crystal	space group	system	functional	remark	result	lab value
NbVPd2	P4/mmm	on the lattice of TaNbPd2	r²SCAN+SOC	-	electronic DOS in a window of about ±0.2 eV centered on the Fermi energy 0.974 states/eV per atom; mean carrier speed at the Fermi energy 3.736 10⁵ m/s	-
normal spinel magnesium aluminum oxide	-	-1% uniaxial strain along [110]	DFT-HSE06	-	theoretical energy band gap 7.2 eV	-
Ga3Al2N4As	R3m	-	DFT-PBEsol	doubtful	electronic DOS in a window of about ±0.2 eV centered on the Fermi energy 0.138 states/eV per atom	-
magnetite (ferrosoferric oxide)	-	-1.5% uniaxial strain along [001]	DFT-HSE06	-	mean atomic volume 11 Å3/atom	unstrained Fe3O4 (Fd-3m): volume 10.49 Å³/atom (diffraction)
monoclinic CaGe2O5	-	-3% uniaxial strain along [010], other dimensions held	DFT-r2SCAN	-	static dielectric constant ε0 11	unstrained CaGe2O5 (phase not stated): static permittivity 10.9 (ceramic, at 10 GHz)
ordered Mg0.5Zn0.5O	P-4m2	-1% biaxial strain in the (001) plane	DFT-r2SCAN	-	direction-averaged lattice contribution to the thermal conductivity at 300 K 34.98 W m-1 K-1; lattice contribution to the thermal conductivity normal to the c axis at 300 K 39.80 W m-1 K-1; c-axis κ_lat at 300 K 25.33 W m-1 K-1; isotopically pure lattice thermal conductivity κ_pure at 300 K, averaged over x, y and z 37.60 W m-1 K-1	-
NaLiCuPS4	I-4	+1.6% biaxial strain in the (001) plane, other dimensions held	r²SCAN+D3(BJ)	without LO-TO splitting	highest optical phonon frequency at Γ 521 cm⁻¹	-
η-AuSn4	Ccce	+0.8% biaxial strain in the (001) plane	DFT-r2SCAN	-	mean atomic volume 26 Å3/atom	unstrained AuSn4 (Aea2): volume 24.84 Å³/atom (diffraction)